Computed values

According to HSEsol, LaAg₂Al₂ in #139 (1.5 GPa) has a DOS near EF (about ±0.2 eV) of 0.442 states/eV per atom.

According to hybrid DFT (HSE06), Rb₂NaCaF₆ in #225 has a calculated energy band gap of 0.0 eV.

According to DFT (PBEsol), Zr₃Mo₃C₄ in #5 has a Debye temperature derived from elastic moduli of 553.9 K.

According to rev-vdW-DF2, 3R-MoSSe in #160 (4 GPa) (remark: without LO-TO splitting) has a top zone-centre optical mode of 436 cm-1. In the lab, MoSSe (Janus 2H-type monolayer, P3m1) shows a highest zone-centre phonon of 444 cm⁻¹ (monolayer, 10 K, Raman).

At the DFT (r2SCAN) level, ScAl₂N₃ in #156 (4 GPa) shows an a of 3.171 Å, a lattice parameter c of 7.919 Å, a theoretical density of 3.394 g cm⁻³, a mean distance to the closest neighbouring atom of 1.909 Å, a shortest bond length from N to its first coordination sphere of 1.873 Å and a d_max from N to its first coordination shell of 2.131 Å.

At the hybrid DFT (HSE06) level, W2ZnSi3 in P4mm shows a DOS near EF (about ±0.2 eV) of 0.476 states/eV per atom.

According to DFT (r2SCAN), ZrPtAg in I4mm (on the lattice of TiPtAg) has a DOS near EF (about ±0.2 eV) of 0.358 states/eV per atom and a ⟨vF⟩ of 5.759 10⁵ m/s.

According to r2SCAN+rVV10, Fe₃PbSb₂ in #187 has a volume per atom of 19 Å³/atom.

According to DFT (PBEsol), BaAg₂TiF₈ in #10 (-1.5% equibiaxial strain in (100)) has an E(ε) − E(0) of 1.704 meV atom⁻¹ and a mean in-plane normal stress in the tension-positive convention of -1.210 GPa.

At the DFT (PBEsol) level, ordered W₀.₅Mo₂.₅Pt in #115 shows a G_Hill of 95.75 GPa, a VRH-averaged elastic modulus E of 259.2 GPa, an elastic stiffness coefficient c11 of 543.2 GPa, an elastic stiffness coefficient c12 of 173.3 GPa, an elastic stiffness coefficient c13 of 169.6 GPa and an elastic stiffness coefficient c33 of 545.0 GPa.

According to DFT (r2SCAN), Ga₅BAs₆ in #25 has an a of 3.897 Å, a length of lattice vector b of 11.73 Å, a lattice parameter c of 5.532 Å, a theoretical density of 5.311 g cm⁻³ and a mean distance to the closest neighbouring atom of 2.327 Å.

According to AM05, Cs2K2Cu3Ag in Pmm2 has a formation energy of 0.4 eV atom⁻¹.

At the HSE06+D3 level, GeF4 in I-43m (at 2 GPa) shows a calculated energy band gap of 7.9 eV.

At the DFT (r2SCAN) level, MgBeAsH in #156 shows a min. optical phonon freq. at Γ (imag. as negative) of 118.9 cm-1.

According to DFT (r2SCAN), SrAgPO₄ in #82 has a theoretical density of 3.907 g cm⁻³, a mean distance to the closest neighbouring atom of 1.784 Å, an a of 5.684 Å, a lattice parameter c of 7.642 Å and an avg. NN distance at the Sr site (4 neighbors) of 2.418 Å.

At the mBEEF level, RuCo₂NiSi₈ in #123 (remark: doubtful) shows a DOS near EF (about ±0.4 eV) of 0.316 states/eV per atom.

According to optPBE-vdW, ferroelectric lithium niobate in #161 (uniaxially strained by +2.4% along [0001], zero transverse strain) has an E(ε) − E(0) of 3.758 meV atom⁻¹ and a uniaxial stress (+ tensile, − compressive) of 5.021 GPa.

At the DFT (PBEsol) level, TiNbTaN₃ in #8 shows a DOS near EF (about ±0.2 eV) of 0.526 states/eV per atom, a G_Hill of 212.7 GPa, a VRH-averaged elastic modulus E of 523.0 GPa, a polarization-averaged intraband plasma energy of 3.296 eV, a direction-averaged resistivity scaling figure of merit (ρ0λ) of 14.07 10⁻¹⁶ Ω m² and an isotropic Poisson ratio (VRH) of 0.229.

At the vdW-DF3-opt2 level, ordered LaIn₀.₅Ga₁.₅Al₂ in #38 shows a DOS near EF (about ±0.2 eV) of 0.512 states/eV per atom.

At the BLYP level, Ti₂SiMoC₄ in #156 (remark: doubtful: it includes the strain energy of another functional's geometry) shows a formation energy of -0.2 eV atom⁻¹.

At the DFT (PBEsol) level, PdGa₂F₆ in #225 shows a formation energy of -1.4 eV atom⁻¹.

At the DFT (r2SCAN) level, MgBeGe₂P₄ in #82 (at the lattice parameters of MgBeSi₂P₄) shows a min. optical phonon freq. at Γ (imag. as negative) of 116.2 cm-1, a mean high-frequency relative permittivity of 9.114 and a directionally averaged long-wavelength refractive index of 3.019.

According to DFT (PBEsol), Ga₂BAs₃ in #119 (+3% equibiaxial strain in (001)) has an E(ε) − E(0) of 14.72 meV atom⁻¹ and a mean in-plane normal stress in the tension-positive convention of 4.050 GPa.

According to DFT (r2SCAN), KBiO₂ in #15 (+1% equibiaxial strain in (010)) has a d_max from Bi to its first coordination shell of 2.353 Å and a strain perpendicular to the (010) plane of -1.060 %.

According to HSEsol, Ba₂Mg₃Si in #166 has a calculated energy band gap of 0.0 eV.

According to PBEsol on HSE06 bands+SOC, ordered Mg₀.₅Zn₀.₅O in #166 (+3.6% shear deformation between [0001] and [11-20]) has a μn (directional avg., T = 300 K) of 211.5 cm2/V·s.

At the hybrid DFT (HSE06) level, ordered PdAl₀.₂₅Ga₀.₇₅ in #229 shows a K0 of 156 GPa.

According to SCAN+rVV10, V₂SiMoC₄ in #156 (-1.5% equibiaxial strain in (0001)) has a volume per atom of 11 Å³/atom.

At the PET-OMat-S (machine-learned potential) level, LiScNiSi in #216 (remark: without LO-TO splitting) shows a top zone-centre optical mode of 451 cm-1.

According to DFT (r2SCAN), YAuO₂ in #166 has a calculated lowest direct bandgap of 3.035 eV.

According to WC, NbVW₂ in #216 has a DOS near EF (about ±0.2 eV) of 0.777 states/eV per atom and a ⟨vF⟩ of 5.979 10⁵ m/s.

At the hybrid DFT (HSE06) level, KCaI₂Br in #1 shows an average nearest-neighbor distance around I (CN = 4) of 3.347 Å.